C6H16Br4N2Pb (P21/c): calculated and measured properties

Volume. Calculations give 13.02 Å³/atom with r2SCAN+rVV10. Experiment gives 13.35 Å³/atom (173 K, diffraction).